Formula & Space group & Case & Functional & Remark & Result & measured \\
\hline
WB$_{2}$O$_{6}$ & P2$_{1}$2$_{1}$2 & - & r²SCAN+U+rVV10 & - & heat of formation -2.36 eV per atom & - \\
Rb4V2O7 & C2/m & - & evGW0 & - & calculated band gap 6.68 eV & - \\
Mg3Be4Te7 & C2 & - & r²SCAN+rVV10 & - & modulus of elasticity in shear 25 GPa; Young's modulus E 63 GPa & - \\
KCu3Ni3Ga(P2O7)4 & P1 & - & r²SCAN+U & - & calculated E$_{g}$ (direct) 1.77 eV & - \\
PaOI3 & C2/m & - & r²SCAN+rVV10 & - & bulk modulus B 21 GPa & - \\
Fe$_{5}$Mg$_{3}$Na$_{2}$O$_{10}$ & P$\bar{1}$ & - & r²SCAN+U+rVV10 & - & magnetic moment 0.00 μB per atom & - \\
Cu$_{2}$S & Cmcm & - & DFT-r2SCAN & - & atomic volume 16.2 Å³/atom & Cu2S (P43212): volume 15.02 Å³/atom (diffraction) \\
TlSmS2 & R-3m & - & r²SCAN+rVV10 & no self-trapped carrier was found & E$_{ST}$ (hole) 0.00 eV & - \\
AlSiS$_{3}$ & R$\bar{3}$ & (0001) face & r²SCAN+rVV10 & - & surface formation energy 0.15 J/m2 & - \\
Ho6Ni16Si7 & Fm-3m & - & DFT-r2SCAN & 4f moments left out & magnetic moment 0.00 μB per atom & - \\
PdRaSi & P2$_{1}$3 & - & DFT-PBEsol & - & modulus of elasticity in shear 27 GPa; Young's modulus E 72 GPa & - \\
PtZnMgO$_{4}$ & Imma & - & the study of doping limits (r²SCAN, against HSE06's band edges) & - & p-type doping limit relative to the valence band maximum 0.48 eV; n-type Fermi-level limit below E$_{C}$ 0.68 eV; lower of the n-type and p-type doping limits 0.48 eV & - \\